Computed values

Rb2VF6 in I4/mmm, No. 139 was studied in r2SCAN, where its mass density equals 3.60 g/cc, its E_hull (compound itself excluded from the hull) equals 11 meV per atom and its cohesive energy (E_coh) equals 4.48 eV per atom.
Within r²SCAN+rVV10, the (001) facet of Tl4SeI2 in Pbam, No. 55 is found to have a surface energy γ of 0.26 J m⁻².
MgGeAs2 in I-42d was studied in AFQMC on cohesion (against r²SCAN+rVV10), where its ΔE_coh (AFQMC − DFT) equals -0.13 eV per atom.
The (130) surface of SrIr4B4 in P42/n was studied in r2SCAN, where its work function φ equals 4.32 eV.
Within r2SCAN, Ti3Rh2In3 in P-62m, No. 189 is found to have a net magnetic moment μ of 0.00 μ_B/atom.
Within r2SCAN, Sc2SnSb in R-3m is found to have an average volume per atom of 25.5 Å³ per atom.
Within HSE06, Cr8O21 in P-1, No. 2 is found to have a calculated min. direct gap of 2.94 eV, a mass density of 2.89 g/cc and an E_hull (compound itself excluded from the hull) of 134 meV per atom.
PbTiO4 in I41md was studied in r²SCANh, where its calculated min. direct gap equals 2.45 eV, its mass density equals 7.37 g/cc and its E_hull (compound itself excluded from the hull) equals 75 meV per atom.
Within r2SCAN, Ca3ScAl8 in R3m, No. 160 is found to have a calculated band gap E_g of 0.00 eV.
Within r2SCAN, MnFe4Si3 in Amm2, No. 38 (remark: the magnetic order is undecided) is found to have a net magnetic moment μ of 1.31 μ_B/atom. As measured, MnFe4Si3 (alloy, P63/mcm) has a saturation moment per atom of 0.9523 μB (20 K, vibrating-sample magnetometry).
Bi2In2Se5 in P-3m1, No. 164 was studied in r²SCAN+rVV10, where its net magnetic moment μ equals 0.00 μ_B/atom.
Li2WO4-IV was studied in HSE06, where its calculated min. direct gap equals 5.37 eV and its calculated band gap with SOC equals 5.23 eV. In experiments on Li2WO4 (R-3), the optical gap is 4.1 eV (direct-transition Tauc fit, Kubelka-Munk Tauc plot).
Within HSE06, ZnIrF6 in R-3, No. 148 is found to have a calculated min. direct gap of 2.11 eV.
Within r2SCAN, La2Ni in C2/m, No. 12 is found to have an average volume per atom of 28.3 Å³ per atom.
Within HSE06, Ca2Ti3O8 in C2/m is found to have a calculated min. direct gap of 4.63 eV.
Within HSE06, CaGa2SnN4 in I-42m, No. 121 is found to have a calculated band gap E_g of 2.23 eV.